Simulation summary

Sr3AlO4F [I4/mcm] by DFT-HSE06 → computed band gap 5.90 eV
NiSi [Pmmn, No. 59], sheared by +3.38% between the [001] and [010] axes by optPBE-vdW → computed band gap 0.00 eV; vs expt.: unstrained NiSi (Pnma): band gap = 0 eV (metallic, no gap)
C2H7ClN4O4S [P-1, No. 2] by HISS → computed band gap 5.09 eV
BaSnZr2O6 [Amm2, No. 38] by HSE06@PBE → computed band gap 4.48 eV
MgZnSiAl2 [I4mm], +2% uniaxial strain along [110] by DFT-HSE06 → computed band gap 0.00 eV
CuAg3Zn2Si2S8 [P1, No. 1], uniaxial strain ε = +2% along [010] by DFT-HSE06 → computed band gap 2.54 eV
Sr2TiPtO6 [I4/m, No. 87] by TPSS → computed band gap 1.32 eV
FeRu4In5 [P4/mmm] by DFT (LDA) → computed band gap 0.00 eV
Ru2FeAl [Fm-3m, No. 225] by PBEsol+SOC (remark: not the ground state) → computed band gap 0.00 eV
Mo3SSe5 [Cm] by r2SCAN+D3(BJ) → computed band gap 0.98 eV
V2Pt3 [Cmcm, No. 63], cell parameters taken from V2Ni3 by HSE03 → computed band gap 0.00 eV
MoSe2 [C2/m] by HISS → computed band gap 0.00 eV; vs expt.: MoSe2 (2H, P63/mmc): band gap = 1.09 eV
Au4CdHgBr8 [Amm2, No. 38] by ωB97X → computed band gap 7.07 eV
Ni6InGaN [P4/nmm, No. 129] by DFT-PBEsol → computed band gap 0.00 eV
Pt3Ag5 [Cmmm, No. 65], sheared by +4.5% between the [100] and [010] axes by r2SCAN+SOC → computed band gap 0.00 eV
antiperovskite FeCo3N by DFT-HSE06 → computed band gap 0.00 eV
Cu2SiSe3 [Cc, No. 9], (010) plane strained biaxially by -2.4% by r2SCAN+D3(BJ) → computed band gap 0.87 eV
InAl4N2P3 [R3m, No. 160] by DFT-HSE06 → computed band gap 0.62 eV
C18H10Cl2O2S2 [P-1], at 8 GPa by DD-RSH-CAM → computed band gap 2.35 eV; vs expt.: C18H10Cl2O2S2 (P-1) at ambient pressure: optical gap = 2.08 eV (295 K, optical spectroscopy)
HfOI2 [R3m], at 0.5 GPa by r2SCAN+D3(BJ) → computed band gap 1.38 eV
MgAgCl3 [P-31m, No. 162] by r2SCAN+D4 → computed band gap 3.68 eV
Ti3PtS8 [R-3m] by HSE06+D3(BJ) → computed band gap 0.78 eV
Ba2AgTl4Al3 [P-4m2, No. 115] by r2SCAN+rVV10 → computed band gap 0.00 eV
ilmenite-type MgSnO3 [R-3, No. 148] by DFT-PBEsol → computed band gap 2.71 eV; vs expt.: MgSnO3 (phase not stated): optical gap = 3.38 eV (film, direct allowed, spray-deposited from 1:1 Mg:Sn solution, annealed at 500 C, Tauc plot)